Calculated properties

Q: What does PBEsol give for MnAgSi [P4/nmm]?
A: The bulk modulus is 134 GPa.

Task: estimate the PET-OMat-S+D3(BJ) (machine-learned potential) result for ordered SnS1.5Se0.5 [Pm].
Answer: energy relative to the P-1 order 2.166 meV/atom

Task: estimate the evGW@r2SCAN result for Ag6AsPSe8 [Pm] (remark: doubtful: the cells may differ in a second way, such as a distortion that only some of them made, so their differences needn't come from the stated change).
Answer: calculated band gap 1.23 eV

Q: What does rev-vdW-DF2 give for Al3B3N4Sb2 [P3m1] (remark: doubtful: the average over energy may be far from the value at the Fermi level itself, and can even change the other way)?
A: The density of states within about 0.4 eV of the Fermi level is 0.135 states/eV per atom.

Q: What does r2SCAN+SOC give for Rh5TlAl4 [P4/mmm]?
A: The density of states within about 0.2 eV of the Fermi level is 0.260 states/eV per atom.

Task: estimate the r²SCAN result for FeLiBr2I2 [C2] (under biaxial strain of +0.75% in the (001) plane).
Answer: volume 36.6 Å³ per atom

Q: What does SCAN give for TiMo5Al2 [P-4m2]?
A: The formation energy is -0.29 eV per atom.

Task: estimate the HSE06 result for HfO2 [P42/nmc] (+1.6% uniaxial strain along [110], other dimensions held).
Answer: calculated band gap 6.23 eV
In the lab, unstrained HfO2 (phase not stated) shows a band gap of 5.8 eV (approximate).

Task: estimate the MACE-MPA-0 (machine-learned potential) result for Ti3W3Al2C4 [P3m1].
Answer: lowest optical phonon at the zone centre (negative if imaginary) 60.15 cm⁻¹

Task: estimate the SOGGA result for Au3SrBa [Amm2].
Answer: volume 27.5 Å³ per atom

Q: What does HSE06+D3 give for C10H6Se2 [P-1] (under biaxial strain of +2% in the (001) plane)?
A: The volume is 12.6 Å³ per atom.
In experiments on unstrained C10H6Se2 (P-1), the volume is 12.25 Å³/atom (298 K, diffraction).

Q: What does HSE06 give for CrLi3H6 [C2/m]?
A: The calculated band gap is 3.79 eV.